At the r2SCAN level, the CaBaSi (11-20) surface in P-62m shows a surface energy of 0.65 J/m². At the r2SCAN level, GaLaO3 in P21/m shows a volume of 14.0 Å³ per atom. Measurements on GaLaO3 (Pnma) find a volume of 11.74 Å³/atom (diffraction). According to r2SCAN, Ga4CrTi7 in P63/mmc has a volume of 15.9 Å³ per atom. According to r2SCAN+U+rVV10, Cr3Si4O12 in P21 (remark: the magnetic order is undecided) has a largest atomic moment of 3.15 μB, a magnetisation of 0.11 T and a lead of parallel spins over the best other order of -7 meV per magnetic atom. At the r2SCAN+rVV10 level, the ZnCdB2As4 (110) surface in I-42m shows a surface energy of 0.84 J/m². At the r2SCAN level, BeAl2SiP4 in I-4 shows a net moment of 0.00 μB per atom. At the the RPA on formation and cohesion (on r2SCAN's orbitals) level, Ni6TiSi in Fm-3m (remark: from hcp Ti) shows a formation energy by the RPA of -0.34 eV per atom. According to HSE06, FeCsO2 in P213 has a largest atomic moment of 3.70 μB, a magnetisation of 0.00 T and a lead of parallel spins over the best other order of -351 meV per magnetic atom. Experiment gives FeCsO2 (Pbca) an ordered moment of 3.9 μB (for Fe, neutron powder diffraction). According to r2SCAN, AlScMg3N4 in P21/c has an energy of formation of -1.34 eV per atom. According to r2SCAN+U+rVV10, MoCrF7 in C2221 has a volume of 11.9 Å³ per atom. At the r2SCAN level, the (001) surface of Mn3Co in P4/mmm shows a surface energy of 1.87 J/m². According to r2SCAN+U, Ni2Cu2O5 in C2/m has a largest atomic moment of 1.57 μB and a lead of parallel spins over the best other order of -181 meV per magnetic atom. At the r2SCAN level, CuMnP in P-62m shows a net moment of 0.00 μB per atom. At the r2SCAN level, Al2Ru3Mn3Y2B2 in Cm shows a density of 6.54 g/cm³, an energy above competing phases of 100 meV/atom, a cohesive energy of 5.12 eV/atom and a states at Fermi level of 0.63 per eV per atom. At the r2SCAN level, SnCo3Sc3Si2 in P-62m shows a largest atomic moment of 1.48 μB, a magnetisation of 0.00 T, a size of the spin polarisation at Fermi level of 0.00 % and a lead of parallel spins over the best other order of -11.1 meV per magnetic atom. According to r2SCAN+rVV10, RhGa2CuS5 in P21/m has a calculated band gap of 1.23 eV. According to r2SCAN, ZnCdMgO3 in P3m1 has a density of 6.50 g/cm³, an energy above competing phases of 78 meV/atom and a cohesive energy of 4.01 eV/atom. According to r2SCAN+U, Ir2Co3O7 in Pmn21 has a density of 9.09 g/cm³ and a states at Fermi level of 0.215 per eV per atom. At the r2SCAN level, Al2Ge3N4 in P21 shows a net moment of 0.00 μB per atom. According to r2SCAN, TaTiTbN4 in P21/c has a volume of 11.6 Å³ per atom. According to rev-vdW-DF2, B9C3F15 in R-3 has a calculated band gap of 5.28 eV. At the r2SCAN level, VFeRuSi in F-43m shows a density of 8.04 g/cm³, an energy above competing phases of 38 meV/atom, a cohesive energy of 5.54 eV/atom and a states at Fermi level of 0.50 per eV per atom. According to r2SCAN, ZrNbWN5 in C2/m has a net moment of 0.00 μB per atom. At the r2SCAN level, WSnSr2O6 in R-3 shows a density of 6.79 g/cm³, an energy above competing phases of 53 meV/atom, a cohesive energy of 5.81 eV/atom and a states at Fermi level of 0.01 per eV per atom.